{"compound": "BaIrAgIn2", "space_group": "#107", "method": "LAK", "DOS near EF (about ±0.2 eV) [states/eV per atom]": 0.544}
{"compound": "Cs2PdF6", "space_group": "#225", "system": "constrained to the Rb2PdF6 lattice", "method": "DFT-PBEsol", "directional harmonic mean hole mass ⟨1/mh*⟩⁻¹ [m0]": 3.396}
{"compound": "rock-salt tantalum monocarbide", "space_group": "#225", "method": "LAK", "electronic DOS g(EF) [states/eV per atom]": 0.302, "avg. Fermi velocity vF [10⁵ m/s]": 10.50}
{"compound": "TiPtNi2Si4", "space_group": "#6", "method": "DFT-PBE", "remark": "doubtful: it includes the strain energy of another functional's geometry", "formation enthalpy [eV per atom]": -0.42}
{"compound": "ZrWN2", "space_group": "#174", "method": "MACE-MPA-0 (machine-learned potential)", "volume per atom [Å³/atom]": 11.6}
{"compound": "ordered WS0.5Se1.5", "space_group": "#164", "system": "P-3m1 ordering, 20% unlike pairs", "method": "PBE+D3(BJ)", "E − E(P3m1 ordering) [meV/atom]": 1.049}
{"compound": "ordered In0.2Ga0.8As0.4Sb0.6", "space_group": "#160", "system": "(0001) in-plane biaxial strain of +1%", "method": "PET-OMat-S (machine-learned potential)", "energy relative to the unstrained structure [meV/atom]": 1.895, "average in-plane stress (tensile positive) [GPa]": 1.042}
{"compound": "ZrTaSe4", "system": "2D sheet", "method": "DFT-PBEsol", "electron work function [eV]": 5.00}
{"compound": "Bi2YAlO6", "space_group": "#123", "method": "WC", "remark": "doubtful: it includes the strain energy of another functional's geometry", "formation enthalpy [eV per atom]": -2.03}
{"compound": "MnPtNi2", "space_group": "#25", "system": "(010) in-plane biaxial strain of -2.4%", "method": "SevenNet-0 (machine-learned potential)", "energy relative to the unstrained structure [meV/atom]": 9.078, "average in-plane stress (tensile positive) [GPa]": -5.172}
{"compound": "SrPSe3", "space_group": "#14", "system": "(001) in-plane biaxial strain of +0.75%", "method": "PET-MAD-S 1.6 (machine-learned potential)", "volume per atom [Å³/atom]": 27.6, "experimental value": "unstrained SrPSe3 (P21/c): volume 26.68 Å³/atom (diffraction)"}
{"compound": "MgCoO2", "space_group": "#166", "method": "DFT-r2SCAN", "volume per atom [Å³/atom]": 9.4}
{"compound": "SnCdSeTe", "space_group": "#123", "method": "DFT (LDA)", "calculated VBM–CBM gap [eV]": 0.00}
{"compound": "ordered In0.25Ga0.75P0.5As0.5", "space_group": "#25", "method": "BLYP", "electron effective mass [m0]": 0.05}
{"compound": "ordered LiTa0.5Nb0.5O3", "space_group": "#148", "system": "P = 2 GPa", "method": "DFT-PBE", "calculated VBM–CBM gap [eV]": 2.90}
{"compound": "TaSiC2", "space_group": "#186", "method": "DFT-PBEsol", "frequency of the lowest Γ-point optical mode (negative values denote imaginary frequencies) [cm⁻¹]": 64.11}